Computed values

PBEsol+U run on Ag₂O₃ (Fdd2, No. 43) finished: calculated widest gap in the density of states around EF = 0.394 eV, calculated highest occupied to lowest unoccupied eigenvalue gap = 0.394 eV
r2SCANh run on ordered Cd₀.₂₅Zn₀.₇₅S₀.₅Se₀.₅ (P4̄m2, No. 115) finished: calculated widest gap in the density of states around EF = 2.423 eV, calculated highest occupied to lowest unoccupied eigenvalue gap = 2.423 eV
mBEEF run on AuI (C2/m, No. 12), neutral gold-site vacancy (site 1 of 2), 32-atom host supercell finished: calculated widest gap in the density of states around EF = 1.359 eV, calculated highest occupied to lowest unoccupied eigenvalue gap = 0.000 eV
r²SCAN run on ordered Cs₀.₂Rb₀.₈I (R3̄m, No. 166), rubidium-site barium (site 2 of 2), 1 of 12 replaced (remark: doubtful: the moment doesn't fit the electron count, so bands are partly filled on this k-mesh) finished: calculated widest gap in the density of states around EF = 4.165 eV, calculated highest occupied to lowest unoccupied eigenvalue gap = 0.000 eV
HSE06 run on wurtzite-stannite Cu₂MnGeS₄ finished: calculated widest gap in the density of states around EF = 1.796 eV, calculated highest occupied to lowest unoccupied eigenvalue gap = 1.796 eV, largest atomic spin magnetic moment = 4.425 μB; vs expt.: band gap = 2.21 eV, ordered moment = 4.3 μB (for Mn, neutron diffraction)
r2SCAN+D3(BJ) run on ordered HfSSe₀.₆Te₀.₄ (Cm, No. 8) finished: calculated widest gap in the density of states around EF = 0.303 eV, calculated highest occupied to lowest unoccupied eigenvalue gap = 0.303 eV
HSE06 run on GeSi₈C (Cm, No. 8) finished: calculated widest gap in the density of states around EF = 0.334 eV, calculated highest occupied to lowest unoccupied eigenvalue gap = 0.334 eV
LDA run on Cd4Zn3S6Se (R3m), neutral Se-on-S antisite (site 1 of 6), 42-atom cell finished: calculated widest gap in the density of states around EF = 0.713 eV, calculated highest occupied to lowest unoccupied eigenvalue gap = 0.713 eV
HSE06 run on ordered Ge₀.₆₈₇₅Si₀.₃₁₂₅ (Cm, No. 8), germanium-site antimony (site 2 of 11), x_Sb = 9.09% finished: calculated widest gap in the density of states around EF = 0.777 eV, calculated highest occupied to lowest unoccupied eigenvalue gap = 0.000 eV
r²SCAN run on InGaAl2P4 (I-42m), Ge substituting for Al, 1 in 16 finished: calculated widest gap in the density of states around EF = 1.730 eV, calculated highest occupied to lowest unoccupied eigenvalue gap = 0.000 eV
DD-r2SCANH run on AgRhF₄ (Cmmm, No. 65), rhodium-site palladium, x_Pd = 12.5% (remark: doubtful) finished: calculated widest gap in the density of states around EF = 1.787 eV
HSE06 run on MgCd₂Zn₄S₇ (Cm, No. 8), sulfur-site arsenic (site 6 of 7), 1 of 14 replaced finished: calculated widest gap in the density of states around EF = 1.742 eV, calculated highest occupied to lowest unoccupied eigenvalue gap = 0.000 eV
HSEsol+SOC run on ordered PdTeSe₀.₅S₀.₅ (P2₁, No. 4), neutral sulfur-on-tellurium antisite (site 1 of 2), 24-atom host supercell finished: calculated widest gap in the density of states around EF = 0.567 eV, calculated highest occupied to lowest unoccupied eigenvalue gap = 0.567 eV
HSE06+D3(BJ) run on Sn3GeSSe7 (P3m1), neutral Sn vacancy (site 1 of 3), 48-atom cell finished: calculated widest gap in the density of states around EF = 0.425 eV, calculated highest occupied to lowest unoccupied eigenvalue gap = 0.425 eV
HSE06 run on cubic BaZrO₃ (Pm3̄m, No. 221) finished: calculated widest gap in the density of states around EF = 4.686 eV, calculated highest occupied to lowest unoccupied eigenvalue gap = 4.686 eV; vs expt.: band gap = 5.0 eV (perovskite, powder, optical spectroscopy)
TM run on Ga3NP2 (Imm2) finished: calculated widest gap in the density of states around EF = 0.425 eV, calculated highest occupied to lowest unoccupied eigenvalue gap = 0.425 eV